Calculated properties

PBE predicts that the cubic Ir1 La1(100) surface (Pm3̄m, #221) has a work function of 4.04 eV.
r2SCAN predicts that hexagonal B10 Ta4 Zr1 (P6̄m2, #187) has an energy of formation of -0.77 eV/atom.
r2SCAN predicts that Ni7Cd2B7 (Cmcm) has a density of 7.73 g/cm³, a cohesive energy of 5.06 eV/atom and a states at Fermi level of 0.288 per eV per atom.
r2SCAN predicts that Cs2W2O7 (C2/c) has an electronic permittivity by r2SCAN of 2.60.
r2SCAN+D4 gives rhombohedral Al1 Ge1 S1 (R3̄m, #166) an energy of formation of -0.66 eV/atom.
r2SCAN predicts that takedaite (Ca₃(BO₃)₂) has an electronic permittivity by r2SCAN of 3.01.
VASP (PBE) gives bismuth in silicon (001) strained by +1.5% and exposed to bromine at Δμ = −0.4 eV a surface energy of 0.678 J/m², a clearing potential of -0.963 eV, a mean surface stress of -0.0502 N/m, a distance to a phase boundary of 0.52 eV and a segregation energy of -1.96 eV.
r2SCAN predicts that Ho2RuPt (P4/mmm) has a volume of 19.7 Å³/atom.
r2SCAN predicts that orthorhombic Na2 O2 Zn1 (Ibam, #72) has an energy of formation of -1.51 eV/atom. When Na2 O2 Zn1 (phase not stated) is measured, the formation enthalpy is -188 kcal/mol, or -1.63 eV/atom (298 K).
r2SCAN+rVV10 gives orthorhombic O4 Pb1 Si1 (Cmcm, #63) a volume of 12.6 Å³/atom.
r2SCAN predicts that L10 FePd (P4/mmm) has a net moment of 1.75 μB/atom. In the lab, Fe0.5Pd0.5 (alloy, Fm-3m) shows a saturation moment per atom of 1.586 μB.
r2SCAN gives rhombohedral ordered PdGa₀.₅Al₀.₅ (R3̄, #148) a density of 8.88 g/cm³, an energy above competing phases of 17 meV/atom, a cohesive energy of 4.43 eV/atom and a states at Fermi level of 0.20 per eV per atom.
r2SCAN gives orthorhombic As1 Cu1 Mg1 (Pnma, #62) a theoretical band gap of 0.00 eV.
r2SCAN gives MgCuAu4Zn4 (R-3m) an energy of formation of -0.27 eV/atom.
vdW-DF-cx gives CdI2-type PdTe₂ a volume of 24.1 Å³/atom. In experiments on it, the volume is 23.90 Å³/atom (113 K, diffraction).
r2SCAN+rVV10 predicts that trigonal O6 Sb1 Th1 Tl1 (P312, #149) has an energy of formation of -2.21 eV/atom.
r2SCAN gives SrCdSiS4 (Ama2) a theoretical band gap of 3.25 eV. In the lab, it shows a band gap of 3.61 eV (orthorhombic layered, powder, UV-vis-NIR diffuse reflectance).
HSE06 gives CdZn25OS25 (R3) a theoretical band gap of 2.95 eV.
r2SCAN gives ZrIr2Si2 (I4/mmm) a net moment of 0.00 μB/atom.
LDA predicts that monoclinic Ag1 O8 Sb1 V2 (C2/m, #12) has a density of 4.61 g/cm³.
r2SCAN, with faces that PET-OMat relaxed and DFT didn't predicts that cubic Cd1 O4 Y2 (Fd3̄m, #227) has a formation energy of a 5 nm particle, from slabs that a learned potential alone relaxed of -2.918 eV per atom.
r2SCAN gives the hexagonal Cu1 Ge1 La3 Se7(101̄0) surface (P6₃, #173) an ionization energy of 5.43 eV.
r2SCAN predicts that a Hᵢ center in rhombohedral ordered Zr₀.₅Ti₀.₅N (R3̄m, #166) has a binding energy of one added H atom of -1.66 eV, a volume that one added H atom takes up of 2.9 Å³ and a change of the cell's net moment with one H atom added of 0.00 μB.
Our DFT code (PBEsol) gives HfO2: monoclinic HfO2 with 2 C and 1 N added, and 1 O removed, in charge state +1, structure a8f632 an energy from the start of -0.54 eV.